First-principles data

PBEsol gives AlBNP (Pmm2) (+2.4% [001] uniaxial strain, lateral dimensions fixed) a computed band gap of 0.00 eV.

r2SCAN+D3(BJ) gives monoclinic AlNbO4 (C2/m) an ε_∞ (isotropic average) of 3.899 and a static refractive index n(0) averaged over directions of 1.975.

PET-MAD-S 1.6 (machine-learned potential) predicts that In3Ga2AlAs6 (P3m1) (remark: without LO-TO splitting) has an ω_max(Γ) of 368 cm⁻¹.

SevenNet-0 (machine-learned potential) predicts that Hf6PtAl2 (P-62m) (biaxial ε_∥ = -3%, (11-20) plane) has a lowest Γ-point phonon frequency excluding acoustic modes (imaginary reported as negative) of 45.88 cm⁻¹.

HISS+SOC gives BaAg2SnS2Te2 (C2) a computed direct gap E_g,dir of 1.831 eV and a hole effective mass (harmonic mean over directions) of 0.457 m_0.

r²SCAN predicts that Mo2Cu (I4/mmm) has a formation energy per atom of 0.30 eV atom⁻¹.

r²SCAN predicts that Mg2Ge (P-62m) has an atomic volume of 19.8 A^3/atom.

SG4 gives Sc4Mo2AsTe (Cmmm) a formation energy per atom of 0.16 eV atom⁻¹.

PBEsol gives CaOCl (C2/m) a bulk modulus B of 16 GPa.

vdW-DF3-opt2 gives PbGe2Si5 (Cm) an atomic volume of 23.0 A^3/atom.

PBEsol predicts that scheelite-type ScVO4 (biaxial ε_∥ = -1.5%, (001) plane) has a computed band gap of 2.42 eV. Experiment gives unstrained ScVO4 (I41/amd) an optical gap of 3.49 eV (77 K, lowest band of the luminescence excitation spectrum).

SevenNet-l3i5 (machine-learned potential) predicts that BaCoCuP2 (I-4m2) has a lowest Γ-point phonon frequency excluding acoustic modes (imaginary reported as negative) of 85.39 cm⁻¹.

PBE0 gives SnZnHg4Se4Te2 (Cm) (P = 4 GPa) a computed direct gap E_g,dir of 1.961 eV.

r²SCAN gives Ag2ZnGeTe4 (I-42m) an atomic volume of 30.6 A^3/atom.

PBEsol predicts that Na3ZnF6 (C2/m) has an atomic volume of 12.8 A^3/atom.

r²SCAN predicts that SrCaSF2 (I4mm) (1:1 superlattice) has a volumetric mass density of 3.658 g/cm³, an average nearest-neighbour interatomic distance of 2.501 Å, an a-axis length of 3.797 Å, a cell length c of 12.46 Å, an average distance between Ca and its 4 nearest neighbours of 2.295 Å and an average distance between Sr and its 4 nearest neighbours of 2.447 Å.

HSEsol predicts that VAu5 (P2/m) (biaxial ε_∥ = +0.75%, (001) plane) has a DOS within ~0.4 eV of E_F of 0.276 states/eV per atom, a largest atomic spin magnetic moment of 2.636 μ_B, a strain-induced change in total energy of 0.690 meV atom⁻¹ and a mean in-plane stress σ_∥ (positive = tensile) of 1.001 GPa.

SG4 predicts that KSnAlF6 (P1) has an ε_∞ (isotropic average) of 2.500 and a static refractive index n(0) averaged over directions of 1.581.

PBEsol predicts that ZnHgS2 (Pmn2_1) (biaxial ε_∥ = -0.75%, (001) plane) has an atomic volume of 23.1 A^3/atom.

rVV10 predicts that CdHgSe2 (R3m) has a DOS within ~0.2 eV of E_F of 0.252 states/eV per atom and an average Fermi velocity of 1.998 10⁵ m/s.

PET-MAD-S 1.6 (machine-learned potential) gives Ba2WO5 (Pnma) (uniaxial strain ε = +2% along [001]) an atomic volume of 15.5 A^3/atom.

r2SCAN+D3(BJ) predicts that Ga2AlBP4 (I-42m) has an ε_∞ (isotropic average) of 9.214 and a static refractive index n(0) averaged over directions of 3.035.

rVV10 gives HfW3Se7Te (P3m1) (remark: without LO-TO splitting) an ω_max(Γ) of 274 cm⁻¹.

PBEsol predicts that WCuSe2 (P6_3mc) has a computed band gap of 0.00 eV.

PBEsol predicts that Ga2Al2AsSb3 (R3m) has an atomic volume of 27.4 A^3/atom.

GW (G0W0@r2SCAN) gives ZnTe (F-43m) a computed band gap of 2.45 eV. Experiment gives it a band gap of 2.39 eV (2 K).

LDA predicts that In2AlP2As (Cm) (remark: doubtful: it includes the strain energy of another functional's geometry) has a formation energy per atom of -0.32 eV atom⁻¹.

r²SCAN predicts that Pb2CdSn2S5 (R-3m) (-1.5% biaxial strain in the (0001) plane) has an ε_zz (z normal to the (0001) plane) of 1.560 %.

PBEsol gives Sr2CdBiSb (Cmc21) an atomic volume of 33.2 A^3/atom.

r2SCAN+rVV10 gives LaNiCuGa (R3m) a formation energy per atom of -0.42 eV atom⁻¹.

r²SCAN predicts that Hf3ZrS8 (P2/m) has a formation energy per atom of -1.72 eV atom⁻¹.

LDA predicts that fcc Ca (Fm-3m) has an atomic volume of 38.0 A^3/atom. When Ca (Fm-3m) is measured, the volume is 43.93 Å³/atom (298 K, diffraction).